Simulation summary

CsRbBr2Cl4 (R-3m, #166) (superlattice with a 2 + 2 repeat) was studied in r²SCAN, where its E_form equals -1.28 eV per atom.
Within r²SCAN, Nb4Co4InGa (Pmc21, #26) (superlattice with a 2 + 2 repeat) is found to have an E_form of -0.13 eV per atom.
Within GGA-PBEsol, rock-salt ZrC (Fm-3m) is found to have a density of states within about 0.4 eV of the Fermi energy of 0.166 states/eV per atom, a G_VRH of 171.0 GPa, a polycrystalline Young's modulus (Hill) of 413.5 GPa, a single-crystal elastic constant C11 of 499.2 GPa, a single-crystal elastic constant C12 of 105.2 GPa and a single-crystal elastic constant C44 of 155.6 GPa. Experiment gives it a shear modulus of 162 GPa, a Young's modulus of 395 GPa (298 K), a C11 of 472 GPa (cubic, single crystal, 298 K), a C12 of 98.7 GPa (single crystal, 298 K, carbon-deficient, ZrC0.89 to ZrC0.94) and a C44 of 159.3 GPa (single crystal, 298 K, carbon-deficient, ZrC0.89 to ZrC0.94).
Within GGA-PBEsol, MnCoFe6Pd2Ni2 (Pm, #6) (superlattice with a 2 + 2 repeat) (remark: doubtful) is found to have a volume of 11.6 Å^3/atom.
Mg4Ag6InHg (P21/m, #11) (superlattice with a 2 + 2 repeat) was studied in MACE-MPA-0 (machine-learned potential), where its G_VRH equals 15.01 GPa, its polycrystalline Young's modulus (Hill) equals 41.65 GPa, its Poisson's ratio (Hill) equals 0.388, its polycrystalline longitudinal sound velocity equals 3.244 km s⁻¹, its isotropic aggregate VS equals 1.391 km s⁻¹ and its ΘD (elastic) equals 175.7 K.
FeB-type titanium monosilicide (Pnma, #62) was studied in r²SCAN, where its density of states within about 0.4 eV of the Fermi energy equals 0.372 states/eV per atom.
Ba4CuAuAs2 (P4/nmm, #129) (superlattice with a 2 + 2 repeat) was studied in GGA-PBEsol (remark: doubtful), where its me* equals 0.12 m0.
Within r²SCAN, Ag2SnAsSe4 (P1, #1) is found to have a density of states within about 0.4 eV of the Fermi energy of 0.376 states/eV per atom.